Simulation summary

Within HSE06, Ge substituting for Mo in MoO3-II (P21/m) (1 in 8) is found to have a theoretical maximum gap around the Fermi energy of 2.610 eV, a theoretical energy gap between occupied and unoccupied states of 2.610 eV, a net spin magnetisation per cell of 2 Bohr magnetons and a maximum atom-resolved spin moment of 1.103 Bohr magnetons. In experiments on undoped MoO3 (orthorhombic alpha-MoO3, Pnma), the band gap is 3.2 eV.
Within r²SCAN, Cl substituting for S (next to 4 Ag and 2 Y) in CaYAgS3 (C2/m) (1 in 18) is found to have a theoretical maximum gap around the Fermi energy of 1.249 eV and a theoretical energy gap between occupied and unoccupied states of 0.000 eV.
Within HSE06, Sn$_{\mathrm{In}}$ in Ti$_2$Pd$_2$InSb (Fdd2) (1/4 substitution) (remark: doubtful: the k-mesh, or the interpolation on it, may be too coarse) is found to have a theoretical maximum gap around the Fermi energy of 0.653 eV.
Within r²SCAN, As$_{\mathrm{Al}}^{0}$ (site 2 of 3) in Al$_6$PAs$_5$ (P$\bar{4}$m2) (48-site supercell) is found to have a theoretical maximum gap around the Fermi energy of 0.407 eV and a theoretical energy gap between occupied and unoccupied states of 0.114 eV.
Within B3PW91, Hg$_3$PI$_3$ (Pm) is found to have a theoretical maximum gap around the Fermi energy of 1.942 eV and a theoretical energy gap between occupied and unoccupied states of 1.942 eV.
Within HSE06, V$_{\mathrm{S}}^{0}$ (site 4 of 4) in a sheet of scandium thiophosphate (ScPS$_4$) (36-site supercell) is found to have a theoretical maximum gap around the Fermi energy of 2.554 eV and a theoretical energy gap between occupied and unoccupied states of 2.554 eV.
Zr$_{\mathrm{In}}$ in delafossite silver indium oxide (1/7 substitution) was studied in r²SCAN, where its theoretical maximum gap around the Fermi energy equals 0.941 eV and its theoretical energy gap between occupied and unoccupied states equals 0.000 eV. Experiment gives undoped AgInO2 (α, delafossite, R-3m) a band gap of 1.9 eV.
Within HSE06, BaIn2O4 (P21/m) is found to have a theoretical maximum gap around the Fermi energy of 3.710 eV and a theoretical energy gap between occupied and unoccupied states of 3.710 eV. Experiment gives BaIn2O4 (monoclinic, P21/c) a band gap of 2.8 eV (powder, diffuse reflectance).
α-AgGaO2 (R-3m) was studied in PBEsol, where its theoretical maximum gap around the Fermi energy equals 0.652 eV and its theoretical energy gap between occupied and unoccupied states equals 0.652 eV. Experimentally, AgGaO2 (R-3m) has a band gap of 2.38 eV (α, delafossite).
Ti$_{\mathrm{Mg}}$ (site 1 of 3) in β-magnesium orthosilicate (1/8 substitution) was studied in HSE06, where its theoretical maximum gap around the Fermi energy equals 3.928 eV, its theoretical energy gap between occupied and unoccupied states equals 2.182 eV, its net spin magnetisation per cell equals 2 Bohr magnetons and its maximum atom-resolved spin moment equals 1.406 Bohr magnetons. Experimentally, undoped Mg2SiO4 (forsterite, Pnma) has a band gap of 8.4 eV (single crystal).
Within r²SCAN, a 2D sheet of TiS$_2$I$_2$ is found to have a theoretical maximum gap around the Fermi energy of 1.044 eV and a theoretical energy gap between occupied and unoccupied states of 1.044 eV.
Within HSE06+D3(BJ), WMoSSe$_3$ (P2$_1$/m) is found to have a theoretical maximum gap around the Fermi energy of 1.384 eV and a theoretical energy gap between occupied and unoccupied states of 1.384 eV.
Ga$_{\mathrm{C}}$ in potassium silver carbonate (KAgCO$_3$) (Ibca) (1/4 substitution) was studied in optB88-vdW, where its theoretical maximum gap around the Fermi energy equals 2.321 eV and its theoretical energy gap between occupied and unoccupied states equals 0.000 eV.
V$_{\mathrm{Se}}^{0}$ (site 3 of 4) in In$_2$GaSe$_2$S (P3m1) (36-site supercell) was studied in r2SCAN+D3(BJ), where its theoretical maximum gap around the Fermi energy equals 0.827 eV and its theoretical energy gap between occupied and unoccupied states equals 0.827 eV.
Within GFN1-xTB (tight binding), Ge substituting for Si (site 2 of 5) in SnSi5C6 (Cm) (1 in 15) is found to have a theoretical maximum gap around the Fermi energy of 2.595 eV and a theoretical energy gap between occupied and unoccupied states of 2.595 eV.
Within DD-r2SCANH, In2GaAl3N6 (R3) is found to have a theoretical maximum gap around the Fermi energy of 3.273 eV and a theoretical energy gap between occupied and unoccupied states of 3.273 eV.